1. rhombohedral Hg<sub>6</sub>SeTe<sub>6</sub>Zn (#160), +2% uniaxial deformation along [0001]: optB88-vdW cell volume per atom 35.0 Å^3/atom
2. wurtzite AsIn (#186), (0001) in-plane biaxial strain of -2%: GGA-PBE cell volume per atom 28.8 Å^3/atom; vs experiment: unstrained AsIn (F-43m): volume = 27.79 Å³/atom (diffraction)
3. trigonal MoSSe (#164), (0001) in-plane biaxial strain of +1.6%: rev-vdW-DF2 cell volume per atom 19.6 Å^3/atom
4. C54 Si<sub>2</sub>Ti: GGA-PBE cell volume per atom 14.2 Å^3/atom; vs experiment: volume = 14.14 Å³/atom (diffraction)
5. orthorhombic CoPd (#65), +2% uniaxial deformation along [001]: GGA-PBEsol cell volume per atom 12.7 Å^3/atom
6. olivine LiFeAsO4 (Pnma): PET-OMat-S (machine-learned potential) (remark: not the ground state) cell volume per atom 11.7 Å^3/atom
7. triclinic GeN<sub>4</sub>Si<sub>2</sub> (#1), -0.5% uniaxial deformation along [010]: PET-OMat-S (machine-learned potential) cell volume per atom 11.3 Å^3/atom
8. monoclinic GeLa<sub>2</sub>O<sub>7</sub>Si (#8): r²SCAN cell volume per atom 15.3 Å^3/atom
9. NbFeSb (F-43m): GGA-PBE cell volume per atom 17.6 Å^3/atom
10. cubic K2SiF6 (Fm-3m), +1.5% uniaxial strain along [111]: DFT-LDA cell volume per atom 13.1 Å^3/atom; vs experiment: unstrained K2SiF6 (Fm-3m): volume = 14.47 Å³/atom (diffraction)
11. cubic Pb<sub>3</sub>Y (#221): MACE-MPA-0 (machine-learned potential) cell volume per atom 29.1 Å^3/atom; vs experiment: volume = 28.05 Å³/atom (diffraction)
12. Hf2NTe (Pmm2): SevenNet-l3i5 (machine-learned potential) (remark: doubtful: it relaxed to a cell whose proportions differ from the given one's by over 8%) cell volume per atom 18.0 Å^3/atom
13. tetragonal Mo<sub>3</sub>P (#121), -0.8% uniaxial deformation along [100]: MACE-MPA-0 (machine-learned potential) cell volume per atom 14.2 Å^3/atom; vs experiment: unstrained Mo3P (I-42m): volume = 14.46 Å³/atom (173 K, diffraction)
14. HgZnS2 (P3m1), at 8 GPa: Stillinger-Weber (force field) cell volume per atom 20.5 Å^3/atom
15. rhombohedral InN<sub>2</sub>Sc (#166), (11-20) in-plane biaxial strain of +2%: GGA-PBEsol cell volume per atom 12.2 Å^3/atom
16. stannite-type Cu<sub>2</sub>MnS<sub>4</sub>Sn: MACE-MPA-0 (machine-learned potential) cell volume per atom 20.6 Å^3/atom
17. rock-salt SrSe (Fm-3m), at 2 GPa: PBEsol+D3(BJ) cell volume per atom 27.6 Å^3/atom; vs experiment: SrSe (Fm-3m) at ambient pressure: volume = 30.23 Å³/atom (diffraction)
18. orthorhombic S<sub>4</sub>TiW (#74), at 10 gigapascals: GGA-PBEsol cell volume per atom 15.7 Å^3/atom
19. monoclinic Nb<sub>2</sub>O<sub>8</sub>VW (#12), (100) in-plane biaxial strain of -0.8%: GGA-PBE (remark: not the ground state) cell volume per atom 11.4 Å^3/atom
20. LiNi3Cu3Sn (Amm2), -1.6% biaxial strain in the (100) plane: DFT-LDA cell volume per atom 11.5 Å^3/atom
21. tetragonal S<sub>5</sub>SnZn<sub>4</sub> (#119): PET-MAD-S 1.6 (machine-learned potential) cell volume per atom 21.8 Å^3/atom
22. tetragonal CdLi<sub>2</sub>S<sub>4</sub>Si (#82): PBE+D3(BJ) cell volume per atom 20.1 Å^3/atom
23. trigonal BInNP (#156): optB88-vdW cell volume per atom 16.9 Å^3/atom
24. tetragonal TaTi (#123): TPSS cell volume per atom 17.5 Å^3/atom